Computed values

Crystal; Space group; Case; Method; Remark; Result; observed
KLaFe(CN)6; P-31c; -; r²SCAN; -; cell volume per atom 18.3 A^3/atom; volume 18.24 Å³/atom (150 K, diffraction)
V2WO6; P42/mnm; -; r²SCAN; -; ΔEf -2.54 eV per atom; -
CrTiF6; I4/mmm; -; r²SCAN+U; -; cell volume per atom 15.5 A^3/atom; -
SrCaF4; R-3m; gap: HSE06, wavelength: 589, thickness: 500; r²SCAN with independent particles and HSE06's gap, where absorption reaches 1 per μm; by direct transitions alone, 0.21 eV above the indirect gap; threshold energy hν for an absorption coefficient of 1 per micron 9.23 eV; -
SrHf4O9; I-4; -; r²SCAN; -; net spin moment 0.00 μB/atom; -
K2CaFeO4; I-4; -; r²SCAN+rVV10; -; cell volume per atom 16.0 A^3/atom; -
BiCuSCl2; Cmc21; -; r²SCAN; -; calculated minimum direct energy gap 0.76 eV; BiCuSCl2 (Cmcm): band gap 1.44 eV (polycrystal, optical transmission)
Ce2U4Co9B4; P6/mmm; -; r²SCAN; -; ΔEf -0.22 eV per atom; -